Simulation summary

LAK run on AlO (Imm2), -1% biaxial strain parallel to (010) finished: theoretical minimum direct band gap = 2.941 eV
HSE12s run on C10H10Cl2CdN6O2 (P-1) finished: theoretical minimum direct band gap = 3.989 eV
HSE06+D3 run on InGaAlTe3 (Cm), +1.6% biaxial strain parallel to (001) finished: theoretical minimum direct band gap = 1.862 eV, energy relative to the unstrained structure = 2.221 meV per atom, avg. in-plane stress (+ = tension) = 0.713 GPa
optB88-vdW run on C16H11N3 (P-1), at 2 gigapascals finished: theoretical minimum direct band gap = 1.710 eV
RS-DDH run on P4SO6 (P21/c), at 2 GPa finished: theoretical minimum direct band gap = 5.286 eV
DFT-HSE06 run on YHf2NbO8 (I-4m2) finished: theoretical minimum direct band gap = 4.249 eV
DFT (LDA) run on AgYF4 (P4/mmm) finished: theoretical minimum direct band gap = 2.413 eV
GW (G0W0@r2SCAN) run on C4H8N2O2Se (P-1) finished: theoretical minimum direct band gap = 5.011 eV
HSEsol run on C24H14N2O2S2 (P21/c) finished: theoretical minimum direct band gap = 1.603 eV [experimental value: C24H14N2O2S2 (P21/c): optical gap 1.8 eV (film, UV-Vis absorption)]
DFT-PBEsol run on WMoS3Se, sheet finished: theoretical minimum direct band gap = 1.683 eV
HSE06+D3(BJ) run on C3H6S (P21/c) finished: theoretical minimum direct band gap = 3.074 eV, orientationally averaged effective hole mass (harmonic average) = 3.909 mₑ
DFT (LDA) run on alpha-PbO2-type GeO2, -2% biaxial strain parallel to (010) finished: theoretical minimum direct band gap = 1.920 eV [experimental value: unstrained GeO2 (rutile, P42/mnm): band gap 4.68 eV (10 K, optical absorption)]
TASK run on CS2 (P4_2/mnm) finished: theoretical minimum direct band gap = 3.946 eV
HSE12 run on AuBiOSe (P4/nmm), keeping the AgBiOSe lattice finished: theoretical minimum direct band gap = 1.129 eV
TASK run on COSe (R3m) finished: theoretical minimum direct band gap = 5.394 eV
DFT-HSE06 run on Ba2Ni3O8 (C2/m) finished: theoretical minimum direct band gap = 2.457 eV
DFT-HSE06 run on Ge2Bi2Se5, sheet, -0.5% biaxial strain in its plane finished: theoretical minimum direct band gap = 1.148 eV, energy relative to the unstrained structure = 0.450 meV per atom, avg. in-plane σ_2D (tension > 0) = -0.741 N/m
MGGAC run on moganite (SiO2) (C2/c) finished: theoretical minimum direct band gap = 7.295 eV [experimental value: SiO2 (P42/mnm): optical gap 8.75 eV (single crystal, 290 K, optical absorption threshold)]
WC run on WMoS3Te, two-dimensional structure, in-plane ε_xx = ε_yy = +3.2% finished: theoretical minimum direct band gap = 1.172 eV
HSEsol run on C10H8Br2F2N2Pd (P-1), at 0.5 GPa finished: theoretical minimum direct band gap = 3.666 eV
DFT-HSE06 run on chalcopyrite CdGeAs2, -0.75% biaxial strain parallel to (110) finished: theoretical minimum direct band gap = 0.566 eV [experimental value: unstrained CdGeAs2 (I-42d): band gap 0.53 eV]
DSH run on GaAl4Sb5 (I-4m2) finished: theoretical minimum direct band gap = 1.603 eV [experimental value: Al0.8Ga0.2Sb (alloy, F-43m): band gap 1.49 eV (300 K, cast ingot, p-type 8.6e17 to 2.8e18 cm-3, optical)]
OFR2 run on Al3Ga4N4P3 (Imm2) (remark: doubtful: the gap is so narrow that the bands may be crossed or inverted) finished: theoretical minimum direct band gap = 0.139 eV
DD-r2SCANH run on tetragonal rutile SnO2 finished: theoretical minimum direct band gap = 3.857 eV [experimental value: band gap 3.5 eV (rutile)]